First-principles data

Mo2S3Te (space group P3m1) was studied in PBE+D3(BJ), where its average volume per atom equals 18.8 Å³ per atom.
Within MEAM (force field), bcc copper is found to have an average volume per atom of 11.6 Å³ per atom. Experiment gives Cu (Fm-3m) a volume of 11.81 Å³/atom (diffraction).
Within rev-vdW-DF2, WHf3Te8 (space group Imm2) is found to have an average volume per atom of 28.8 Å³ per atom.
K2TaNbO6 (space group P4mm) (+2% isotropic strain within the (001) plane) was studied in GGA-PBE, where its average volume per atom equals 13.5 Å³ per atom.
RuAl2 (space group I4/mmm) was studied in vdW-DF-C09, where its average volume per atom equals 13.9 Å³ per atom.
TiO2 (titania) (space group P6222) was studied in MACE-MPA-0 (machine-learned potential), where its average volume per atom equals 20.2 Å³ per atom. In experiments on TiO2 (P42/mnm), the volume is 10.40 Å³/atom (diffraction).
Within rVV10, Ge2Sc2Te5 (space group P-3m1) (-2.4% isotropic strain within the (0001) plane) is found to have an average volume per atom of 28.9 Å³ per atom.
Cu4TiS4 (space group I-42m) (at 20 GPa) was studied in GGA-PBEsol, where its average volume per atom equals 14.4 Å³ per atom.
Cu3Ni3In2Sb2 (space group Pmm2) was studied in GGA-PBEsol, where its average volume per atom equals 15.9 Å³ per atom.
Within MACE-MPA-0 (machine-learned potential), Cd4ZnTe5 (space group Cm) (-0.5% isotropic strain within the (001) plane) is found to have an average volume per atom of 35.1 Å³ per atom.
FeCoPtNi (space group Pmm2) (-0.8% [010] uniaxial strain) was studied in vdW-DF-C09, where its average volume per atom equals 12.0 Å³ per atom.
Within GGA-PBE, Lu4CoGa6Al6 (space group Im-3m) is found to have an average volume per atom of 17.9 Å³ per atom.